[r²SCAN with the coupling to phonons] orthorhombic V5B6 (space group Cmmm): linear specific heat coefficient γel (r2SCAN, incl. any SOC correction) = 10.87 mJ/(mol K²)
[DFT-HSE06] Mg2PtO4 (space group P4322): calculated smallest valence-to-conduction band separation at the same k-point = 3.74 eV, calculated band gap in the presence of spin-orbit coupling = 3.70 eV
[DFT-r2SCAN] orthorhombic Pt3CdO6 (space group Cmmm): B0 = 220 GPa
[HSEsol] cubic ordered Cd0.75Zn0.25S (space group P-43m): magnetization M = 0.0 μ_B/atom
[Boltzmann equation in the hybrid HSE06, with Zr's mass set to 178.5] BaZr(BO3)2 (space group R-3c), temperature: 300, mass of: Zr, mass: 178.5: average lattice thermal conductivity at 300 K from the Boltzmann transport equation (HSE06, mass of one element changed) = 2.20 W/m-K, largest eigenvalue of the κl tensor at 300 K (Peierls–Boltzmann equation, HSE06, mass of one species rescaled) = 2.37 W/m-K, smallest eigenvalue of κ_lat (HSE06, phonon BTE, T = 300 K, one element's mass altered) = 1.85 W/m-K, lattice thermal conductivity anisotropy ratio κ_max/κ_min at 300 K (BTE, HSE06, one element's mass changed) = 1.28, isotopically pure κ_lat at 300 K (orientational average, phonon BTE, HSE06, mass substitution on one element) = 2.23 W/m-K, average phonon linewidth-to-frequency ratio at 300 K from the HSE06 Boltzmann transport equation with the mass of one element altered = 3.51 %
[Meep, on r²SCAN] cubic In2Sr6N (space group Fm-3m): wire-grid polarizer extinction ratio at 193 nm = 1.7 dB, 193 nm transmittance as a wire-grid polarizer = 14 %
[MPB, on r²SCAN with the gap of HSE06] Al4TiO8 (space group C2/m): shortest anomalous-dispersion wavelength λ_min of a waveguide = 712 nm
[DFT-r2SCAN] VCoGe (space group Pnma): largest atomic magnetic moment = 1.51 μB, saturation magnetic polarisation Js = 0.00 T, unsigned degree of spin polarisation at EF = 0.00 %, ferromagnetic stabilization energy relative to the lowest competing magnetic order = -36 meV per magnetic atom
[DFT-r2SCAN] Heusler AlNi2Sc: B0 = 145 GPa
[DFT-r2SCAN] ε-dititanium nitride (space group P42/mnm): magnetization M = 0.0 μ_B/atom
[perturbation theory (r²SCAN)] monoclinic GaMgAgTe3 (space group Cm): electronic dielectric constant supplied to AMSET = 7.9
[r²SCAN+rVV10] tetragonal HfCaLi2F8 (space group I-4): B0 = 86 GPa
[DFT-r2SCAN] NaGd2Te3 (space group Immm): ΔEf = -1.6 eV atom⁻¹
[DFT-r2SCAN] tetragonal BiAg2Ba5(001) (space group I4/mcm): work function = 2.9 eV
[DFT-r2SCAN] cubic scandium dodecaboride: shear modulus μ = 203 GPa, modulus of elasticity = 467 GPa
[evGW0 from r²SCAN] tetragonal SnZn2S4 (space group I-4): lowest direct quasiparticle bandgap at the evGW₀ level = 3.17 eV
[r²SCAN+rVV10] tetragonal Sn4TiO10(110) (space group P-421m): VBM depth below vacuum = 7.8 eV
[DFT-r2SCAN] hexagonal IrCo (space group P-6m2): B0 = 287 GPa
[DFT-r2SCAN] Zr3CdO (space group Cmcm), (021) surface: work function = 4.1 eV
[r²SCAN+rVV10] monoclinic Zr2Se3 (space group C2/m): plasma energy along the a direction = 3.71 eV, unscreened plasma frequency along b = 4.11 eV, c-axis plasma frequency = 3.11 eV, maximum plasma frequency over all directions = 4.11 eV
[DFT-r2SCAN] B33 NiHf: ΔEf = -0.5 eV atom⁻¹ [lab value: formation enthalpy = -96.7 kJ/mol (by direct synthesis calorimetry)]
[DFT-r2SCAN] CaCuGa4 (space group Cmcm): shear modulus μ = 40 GPa, modulus of elasticity = 100 GPa
[DFT-r2SCAN] Pd8Ge2Si (space group C2/m), (100) surface: surface energy = 1.3 J/m^2
[DFT-HSE06] Hf2ZrN4 (space group Pnma): calculated smallest valence-to-conduction band separation at the same k-point = 0.72 eV
[DFT-r2SCAN] tetragonal Mn2LaGe2(103) (space group I4/mmm): work function = 3.6 eV
[DFT-HSE06] cubic Ge3P4 (space group P-43m): calculated E_gap = 0.8 eV
[DFT-r2SCAN] orthorhombic Fe5Mn24 (space group Fmm2): shear modulus μ = 45 GPa, modulus of elasticity = 111 GPa
[phonons alone in r²SCAN, at 300 K] Ho4HfIr5 (space group P4/mmm): r2SCAN electron mean free path at 300 K = 23.9 nm
[DFT-r2SCAN] tetragonal W4Ta3(110) (space group I4/mmm): work function = 4.8 eV
[r²SCAN+rVV10] orthorhombic RhBiTe (space group Pca21): B0 = 109 GPa
[DFT-r2SCAN] monoclinic lithium yttrium borate (Li6Y(BO3)3) (space group P21/c): shear modulus μ = 43 GPa, modulus of elasticity = 111 GPa
[G0W0@r²SCAN, before the exciton] tetragonal Ti3ZrBa4O12 (space group I4mm): calculated G₀W₀ quasiparticle gap (excitonic effects neglected) = 3.80 eV